Calculated properties

| compound | space group | case | theory | remark | result | expt. |
|---|---|---|---|---|---|---|
| AsBrW | - | atomically thin sheet, -0.5% biaxial strain in its plane | PET-OMat-S (machine-learned potential) | - | ΔE vs. the undeformed cell 0.435 meV/atom; average in-plane stress σ2D (+ tensile, − compressive) -0.403 N/m | - |
| NbS8VW2 | Pmm2 | - | PBE+D3(BJ) | - | distance from vanadium to the furthest atom in its first coordination sphere 2.381 angstrom | - |
| SeTeW | P-3m1 | +2% biaxial strain in the (0001) plane, other dimensions held | r2SCAN+D3(BJ) | - | frequency of the lowest Γ-point optical mode (negative values denote imaginary frequencies) 20.33 cm⁻¹ | - |
| hexagonal indium nitride | - | - | GFN1-xTB (tight binding) | - | mean atomic volume 17 A^3/atom | volume = 15.39 Å³/atom (diffraction) |
| Hf2SSe5Zr | P3m1 | -0.5% uniaxial strain along [0001] | HSE06@PBE | - | theoretical minimum vertical band gap 2.159 eV | - |
| CsFeLaO6Ta | F-43m | - | vdW-DF-C09 | - | theoretical energy band gap 0.0 eV | - |
| AlBN2 | R3m | - | GGA-PBEsol | - | lattice constant a 2.847 angstrom; cell length c 14.01 angstrom; calculated density 3.333 g/cm³; average nearest-neighbor distance 1.642 angstrom; minimum distance from Al to its nearest neighbors 1.805 angstrom; distance from aluminum to the furthest atom in its first coordination sphere 1.881 angstrom | - |
| C2SiV | P3m1 | - | PET-MAD-S 1.6 (machine-learned potential) | without LO-TO splitting | highest optical phonon frequency at Γ 841 cm⁻¹ | - |
| ordered Hf0.5Zr0.5O2 | P-4m2 | - | GGA-PBEsol | - | frequency of the lowest Γ-point optical mode (negative values denote imaginary frequencies) 91.70 cm⁻¹; mean clamped-ion dielectric constant 5.385; direction-averaged n(0) 2.321; birefringence Δn (ne − no) -0.121 | - |
| Ge2HfN4 | R3m | - | PET-OMAD-S (machine-learned potential) | - | mean atomic volume 11 A^3/atom | - |
| CHf3N4Zr2 | R3m | +1% biaxial strain in the (10-10) plane | GGA-PBE | - | density of electronic states g(E) within roughly 0.2 eV on either side of the Fermi level 0.302 states/eV per atom | - |
| ordered InAs0.5Sb0.5 | Pmm2 | - | GGA-PBEsol | doubtful | ⟨vF⟩ 10.08 10⁵ m/s | - |
| GeO6SiSn | P2 | - | HSE06@PBE | - | theoretical energy band gap 4.5 eV | - |
| Co2O4PbPd | P2/m | -1.5% uniaxial strain along [010] | PET-OMat-S (machine-learned potential) | - | ΔE vs. the undeformed cell 2.031 meV/atom; longitudinal stress in uniaxial tension (+) or compression (−) -3.654 GPa | - |
| BaPb | Cmcm | - | GGA-PBEsol | - | mean atomic volume 40 A^3/atom | - |
| C3GeSi2 | C2/m | - | PET-OMAD-S (machine-learned potential) | - | heat of formation 0.5 eV per atom | - |
| B3InN2P2 | P3m1 | - | PBE+D3(BJ) | - | calculated density 3.896 g/cm³; average nearest-neighbor distance 1.872 angstrom; lattice constant a 2.621 angstrom; cell length c 17.00 angstrom; average distance from the In site to its first coordination shell 2.345 angstrom | - |
| ordered KCl0.5Br0.5 | P4/mmm | on the lattice of Tl2ClBr | GGA-PBE | - | C33 40.36 GPa; C44 1.91 GPa; νH 0.323 | - |
| W2Ag | Cmmm | - | vdW-DF | doubtful: it includes the strain energy of another functional's geometry | heat of formation 0.6 eV per atom | - |
| In7Ni4Sb | R3m | +2.4% biaxial strain in the (0001) plane | GGA-PBE | - | lattice constant a 4.506 angstrom; cell length c 42.58 angstrom; calculated density 7.721 g/cm³; average nearest-neighbor distance 2.668 angstrom; minimum distance from Sb to its nearest neighbors 2.612 angstrom; distance from antimony to the furthest atom in its first coordination sphere 2.726 angstrom | - |
| HfO6PbSnZr | F-43m | on the lattice of PbSnHfTiO6 | vdW-DF2 | - | hole conductivity effective mass (directional harmonic mean) 0.420 mₑ | - |
| laffittite (AgAsHgS3) | - | +1% biaxial strain in the (001) plane | PBE+D3(BJ) | - | average electron effective mass 0.50 mₑ | - |
| marcasite iron ditelluride | Pnnm | - | PET-OMat-S (machine-learned potential) | - | mean atomic volume 21 A^3/atom | volume = 21.44 Å³/atom (diffraction) |
| Ba2LaO6Sb | R-3 | +2.25% shear strain between [1-100] and [11-20] | GGA-PBEsol | - | ΔE vs. the undeformed cell 0.797 meV/atom; shearing stress (τ) 0.788 GPa | - |
| LiO6RbTa2 | R32 | - | GGA-PBEsol | - | heat of formation -2.7 eV per atom | - |
| Ta2O5 | P-1 | - | GGA-PBE | - | theoretical energy band gap 2.3 eV | Ta2O5 (phase not stated): band gap = 3.9 eV |
| FeNi2 | I4/mmm | +1.6% biaxial strain in the (001) plane | GGA-PBEsol | - | εzz (z normal to the (001) plane) -1.758 % | - |
| Ga2Se3TeTl2 | P3m1 | +2.4% uniaxial strain along [11-20] | PBE+D3(BJ) | - | lattice constant a 4.022 angstrom; cell length c 16.24 angstrom; calculated density 6.558 g/cm³; average nearest-neighbor distance 2.644 angstrom; minimum distance from Tl to its nearest neighbors 2.714 angstrom; distance from thallium to the furthest atom in its first coordination sphere 2.872 angstrom | - |
| B1 calcium sulfide | - | +1.5% biaxial strain in the (001) plane | GGA-PBE | - | hole conductivity effective mass (directional harmonic mean) 0.512 mₑ; ΔE vs. the undeformed cell 4.078 meV/atom; avg. in-plane stress (+ = tension) 1.884 GPa | - |
| YSc7N8 | P2/m | -3% biaxial strain in the (001) plane | GGA-PBEsol | - | mean atomic volume 11 A^3/atom | - |
| ordered W0.5Mo0.5O2 | P-6m2 | - | rev-vdW-DF2 | - | average electron effective mass 0.65 mₑ | - |
| Ge2Si3 | R3m | - | Tersoff (force field) | - | mean atomic volume 21 A^3/atom | - |